MgZn3O4 (space group Cm), +1.5% biaxial strain in the (001) plane by PBE0@PBE → calculated direct gap E_g,dir 3.635 eV; vs measured: MgZn3O4 (alloy, P63mc): band gap 3.83 eV (film, optical absorption)
MnFe3 (space group C2/m, monoclinic) by PET-OMat-S (machine-learned potential) (remark: without LO-TO splitting) → highest optical phonon frequency at Γ 249 1/cm